Q: What does GGA-PBEsol give for Al4Ge2La2Ni (#139)?
A: The computed band gap is 0.00 eV.

Q: What does r²SCAN+rVV10 give for a Fe-for-W substitution (FeW) in Ba2O5W (#62) (1 of 4 replaced)?
A: The computed widest gap near the Fermi level is 1.336 eV and the computed gap between filled and empty levels is 0.151 eV.
When undoped Ba2O5W (Pnma) is measured, the band gap is 3.9 eV (powder, UV-vis diffuse reflectance).